Simulation summary

[r2SCAN0] Cr3B4 (space group Immm) (remark: in its own antiferromagnetic order): net spin moment = 0.00 μB per atom
[vdW-DF2] A15 IrTi3: average volume per atom = 16.6 A^3/atom [lab value: volume 15.71 Å³/atom (diffraction)]
[DD-RSH-CAM with spin-orbit coupling] Ag2GeIn2Se6 (space group Cc), structure relaxed with r2SCAN+rVV10: calculated direct band gap = 1.70 eV [lab value: optical gap 1.59 eV (single crystal, 200 K)]
[G0W0 from PBE] chalcopyrite GeP2Zn, at the r²SCAN equilibrium geometry: calculated VBM–CBM gap = 1.85 eV [lab value: band gap 2.0 eV (single crystal, absorption edge and electroreflectance)]
[B3LYP] strontium magnesium tin selenide (SrMgSnSe4) (space group Fdd2), structure relaxed with r2SCAN+rVV10: calculated direct band gap = 3.18 eV
[revPBE+D3] barium titanium oxide (BaTi5O11) (space group P21/c): average volume per atom = 11.8 A^3/atom [lab value: volume 11.77 Å³/atom (diffraction)]
[DFT (PBE)] potassium indium selenide (KInSe2) (space group C2/c): formation energy = -0.92 eV per atom
[r2SCAN+D3] iridium oxide (IrO2) (space group P42/mnm): formation energy = -0.95 eV per atom [lab value: formation enthalpy -241.5 kJ/mol (298 K)]
[PBE+U] huebnerite MnO4W: εs = 17.2 [lab value: static permittivity 14.3 (298 K, component 22, at 5 to 500 kHz)]
[AM05] B1 CeN: local spin moment on Ce = 0.00 Bohr magnetons
[optB88-vdW] europium boride (EuB6) (space group Pm-3m): C33 = 437 GPa, C44 = 65.9 GPa, C66 = 65.9 GPa [lab value: C44 60 GPa (single crystal, 200 K, ultrasonic)]
[DFT (LDA)] rock-salt LiBr (space group Fm-3m): lattice parameter a = 5.311 Å [lab value: a = 5.501 Å (NaCl structure, 299 K)]
[BLYP] titanite-type CaO5Si2 (space group C2/c): average volume per atom = 10.6 A^3/atom [lab value: volume 10.00 Å³/atom (diffraction)]
[vdW-DF3-opt2] rocksalt FRb: TO phonon frequency at Γ = 162 1/cm [lab value: zone-centre TO phonon 160 cm⁻¹ (far-infrared spectroscopy)]
[r2SCANh, Reuss's bound, as under hydrostatic pressure] orthorhombic Ni2Si: bulk elastic modulus = 189 GPa [lab value: bulk modulus 147 GPa (orthorhombic Pbnm, x-ray diffraction)]
[MS2] spinel CdCr2O4: average volume per atom = 11.4 A^3/atom [lab value: volume 11.34 Å³/atom (diffraction)]